Calculated properties

Fe₇Co₂Al₃ (C2/m) by DFT (PBEsol) → ρ 7.270 g/cc, average nearest-neighbor distance 2.422 Å, cell parameter a 13.22 Å, b-axis lattice constant 3.983 Å, lattice parameter c 5.656 Å, lattice angle β of the conventional cell 115.2 degrees
Ga₂O₃ (C2/m) by DFT (PBEsol) → ρ 5.636 g/cc, average nearest-neighbor distance 1.886 Å, cell parameter a 15.43 Å, b-axis lattice constant 3.024 Å, lattice parameter c 8.437 Å, lattice angle β of the conventional cell 122.7 degrees [measured: Ga2O3 (α, corundum, R-3c): density 6.4666 g/cm³]
MnFeCo₃Ni₃ (C2/m) by DFT (PBEsol) → ρ 9.094 g/cc, average nearest-neighbor distance 2.456 Å, cell parameter a 6.963 Å, b-axis lattice constant 6.932 Å, lattice parameter c 4.937 Å, lattice angle β of the conventional cell 134.7 degrees
RbGeCl₃ (Amm2) by hybrid DFT (HSE06) → ρ 2.933 g/cc, average nearest-neighbor distance 2.692 Å, cell parameter a 5.321 Å, b-axis lattice constant 10.45 Å, lattice parameter c 10.78 Å, shortest Rb nearest-neighbor distance 3.443 Å
Au₃Cu₂ (R3̄m) by DFT (r2SCAN) → ρ 15.43 g/cc, average nearest-neighbor distance 2.630 Å, cell parameter a 2.824 Å, lattice parameter c 33.55 Å, mean distance between the gold site and the 12 closest atoms 2.862 Å
Ta₂CrFe (Pm3̄m) by DFT (r2SCAN) → ρ 13.51 g/cc, average nearest-neighbor distance 2.654 Å, cell parameter a 6.135 Å
ZnIn2SnN4 (Pm) by DFT (r2SCAN) → ρ 6.660 g/cc, average nearest-neighbor distance 2.072 Å, cell parameter a 5.616 Å, b-axis lattice constant 3.467 Å, lattice parameter c 6.016 Å, lattice angle β of the conventional cell 90.07 degrees
Pt₅Cu₂Ni (R3̄m) by DFT (PBEsol) → ρ 17.62 g/cc, average nearest-neighbor distance 2.551 Å, cell parameter a 4.258 Å, lattice parameter c 20.91 Å, average distance from the Pt site to its first coordination shell 2.729 Å
LaCdGeI (R3̄m) by r²SCAN+D3(BJ) → ρ 5.965 g/cc, average nearest-neighbor distance 2.957 Å, cell parameter a 4.495 Å, lattice parameter c 43.04 Å, mean distance between the cadmium site and the 4 closest atoms 2.769 Å
Sc2Sb2S3Te3 (P2/m) by r²SCAN+D3(BJ) → ρ 4.980 g/cc, average nearest-neighbor distance 2.679 Å, cell parameter a 6.849 Å, b-axis lattice constant 3.937 Å, lattice parameter c 10.14 Å, lattice angle β of the conventional cell 98.04 degrees
WTaSe4 (Cmm2) by r²SCAN+rVV10 → ρ 8.681 g/cc, average nearest-neighbor distance 2.549 Å, cell parameter a 3.396 Å, b-axis lattice constant 13.10 Å, lattice parameter c 5.855 Å, mean distance between the tantalum site and the 6 closest atoms 2.580 Å [measured: W0.50Ta0.50Se2 (alloy, CdCl2 type, R-3m): density 8.999 g/cm³ (powder, X-ray density)]
Sr2HfNiO6 (P4/mmm), P4/mmm order with 67% unlike pairs by DFT (r2SCAN) → ρ 6.913 g/cc, average nearest-neighbor distance 2.082 Å
HgCdSeTe (P-4m2) by DFT (r2SCAN) → ρ 6.682 g/cc, average nearest-neighbor distance 2.741 Å, cell parameter a 4.521 Å, lattice parameter c 12.63 Å, mean distance between the cadmium site and the 4 closest atoms 2.751 Å
Co₂NiSn (P4/mmm) by DFT (r2SCAN) → ρ 9.406 g/cc, average nearest-neighbor distance 2.550 Å, cell parameter a 3.606 Å, lattice parameter c 4.008 Å, mean distance between the tin site and the 12 closest atoms 2.647 Å
C₄HAs₅ (P2₁/c) by r²SCAN+D3(BJ) → ρ 4.344 g/cc, average nearest-neighbor distance 1.652 Å, cell parameter a 7.005 Å, b-axis lattice constant 10.10 Å, lattice parameter c 9.162 Å, lattice angle β of the conventional cell 92.39 degrees
Lu₄Si₃GeO₁₄ (R3̄m) by hybrid DFT (HSE06) → ρ 8.110 g/cc, average nearest-neighbor distance 1.886 Å, cell parameter a 6.784 Å, lattice parameter c 16.66 Å, average distance from the Lu site to its first coordination shell 2.306 Å
BaScPd₂Sb₂ (P3̄m1) by DFT (r2SCAN) → ρ 7.167 g/cc, average nearest-neighbor distance 2.880 Å, cell parameter a 4.606 Å, lattice parameter c 8.055 Å, mean distance between the scandium site and the 12 closest atoms 3.036 Å
CuIr₇ (Fm3̄m), -1% biaxial strain parallel to (001) by DFT (r2SCAN) → ρ 21.13 g/cc, average nearest-neighbor distance 2.677 Å, minimum distance from Cu to its nearest neighbors 2.677 Å, longest center-to-vertex distance in the Cu coordination polyhedron 2.705 Å, strain perpendicular to the (001) plane 1.041 %
Rh₇Si (Fm3̄m) by DFT (PBEsol) → ρ 11.68 g/cc, average nearest-neighbor distance 2.659 Å, cell parameter a 7.522 Å, mean distance between the silicon site and the 12 closest atoms 2.659 Å
SrPdSb₂O₆ (R3) by DFT (r2SCAN) → ρ 5.837 g/cc, cell parameter a 6.035 Å
La₃LuIn₄ (P4/mmm) by DFT (PBEsol) → ρ 7.779 g/cc, average nearest-neighbor distance 3.287 Å, cell parameter a 3.771 Å, lattice parameter c 15.78 Å, mean distance between the lutetium site and the 8 closest atoms 3.150 Å
Ag₂Cr₂SnS₆ (C2/c) by DFT (r2SCAN) → ρ 4.287 g/cc, average nearest-neighbor distance 2.383 Å, cell parameter a 6.213 Å, b-axis lattice constant 10.77 Å, lattice parameter c 14.72 Å, lattice angle β of the conventional cell 97.30 degrees
TiBi (P6₃/mmc), starting from the NiAs-type structure by DFT (r2SCAN) → ρ 8.937 g/cc, average nearest-neighbor distance 2.885 Å, cell parameter a 4.210 Å, lattice parameter c 6.219 Å, shortest Bi nearest-neighbor distance 2.885 Å
In₂CuMnS₄ (Pmm2) by DFT (PBEsol) → ρ 4.511 g/cc, average nearest-neighbor distance 2.365 Å
Y₂PtZnO₆ (R3̄) by hybrid DFT (HSE06) → ρ 7.372 g/cc, average nearest-neighbor distance 2.054 Å, cell parameter a 5.578 Å, lattice parameter c 13.40 Å, mean distance between the platinum site and the 6 closest atoms 2.004 Å
Pb2Sn2MgCdS6 (C2) by DFT (r2SCAN) → ρ 5.749 g/cc, average nearest-neighbor distance 2.717 Å, cell parameter a 7.038 Å, b-axis lattice constant 12.27 Å, lattice parameter c 7.032 Å, lattice angle β of the conventional cell 111.0 degrees
Mg₃ZnSn₂Si₂O₁₂ (P1) by DFT (r2SCAN) → ρ 4.651 g/cc, average nearest-neighbor distance 1.830 Å, cell parameter a 5.207 Å, b-axis lattice constant 6.786 Å, lattice parameter c 6.976 Å, mean distance between the tin site and the 4 closest atoms 2.003 Å
Ag₃HfCl₇ (Cm) by DFT (PBEsol) → ρ 4.454 g/cc, average nearest-neighbor distance 2.408 Å, cell parameter a 8.440 Å, b-axis lattice constant 9.550 Å, lattice parameter c 7.108 Å, lattice angle β of the conventional cell 102.5 degrees
TiAg₂Pt (P4/mmm) by DFT (PBEsol) → ρ 11.85 g/cc, average nearest-neighbor distance 2.678 Å, cell parameter a 3.787 Å, lattice parameter c 4.482 Å, mean distance between the silver site and the 12 closest atoms 2.849 Å
NaCl-type CsF by DFT (r2SCAN) → ρ 4.638 g/cc, average nearest-neighbor distance 3.007 Å, cell parameter a 6.014 Å, mean distance between the cesium site and the 6 closest atoms 3.007 Å [measured: density 4.627 g/cm³ (NaCl structure), a = 6.008 Å (diffraction)]
Li₂Ba₇Sn₂P₁₂O₄₀ (P1̄) by DFT (r2SCAN) → ρ 4.018 g/cc, average nearest-neighbor distance 1.681 Å, cell parameter a 7.590 Å, b-axis lattice constant 7.839 Å, lattice parameter c 15.96 Å, mean distance between the tin site and the 6 closest atoms 2.653 Å
Nb₂WS₄Te₂ (P3m1) by rev-vdW-DF2 → ρ 6.403 g/cc, average nearest-neighbor distance 2.568 Å, cell parameter a 3.381 Å, lattice parameter c 19.73 Å, mean distance between the niobium site and the 6 closest atoms 2.491 Å